| formula | symmetry | system | expt. | functional | calculated energy band gap [eV] |
|---|---|---|---|---|---|
| Ag2CuSn | P21/m | +0.5% uniaxial strain along [001] | - | PBE | 0.00 |
| Mg<sub>2</sub>CdZnO<sub>4</sub> | P3m1, no. 156 | +2.25% [1-100]/[0001] shear strain | - | PBE0@PBE | 3.14 |
| Co<sub>4</sub>GeSi<sub>3</sub> | R3, no. 146 | +3.38% [11-20]/[0001] shear strain | - | r2SCAN | 0.00 |
| In<sub>2</sub>GaAs<sub>3</sub> | I-4m2, no. 119 | biaxially strained by -2.4% in the (001) plane | - | HSE06 | 0.41 |
| SnPtS4 | P2/m | -2.25% biaxial strain in the (001) plane, other dimensions held | - | GW (G₀W₀@PBE) | 1.36 |
| CuAlMo<sub>2</sub>S<sub>8</sub> | P2, no. 3 | - | - | PBE | 0.00 |
| Cs<sub>2</sub>Sn<sub>2</sub>Cl<sub>3</sub>Br<sub>3</sub> | P-4m2, no. 115 | +3.6% strain along [100], no Poisson relaxation | unstrained CsSnCl1.5Br1.5 (alloy, Pm-3m): band gap 2.26 eV (diffuse reflectance) | PBE | 0.85 |
| lead zirconate titanate 50/50 (Pb<sub>2</sub>ZrTiO<sub>6</sub>) | P4mm, no. 99 | - | - | HSE06 | 3.06 |
| SnSi4C5 | P3m1 | +1.5% biaxial strain in the (0001) plane | - | PBE | 1.03 |
| Pt5Si6 | C2/c | at 6 GPa | - | RPBE | 0.00 |
| zinc monosulfide (ZnS) | F-43m, no. 216 | with the lattice vectors of ZnSe | unstrained ZnS (sphalerite, F-43m): band gap 3.6 eV (at Γ) | B3PW91 | 2.85 |
| scheelite-type hafnium germanate | - | - | - | PW91 | 4.11 |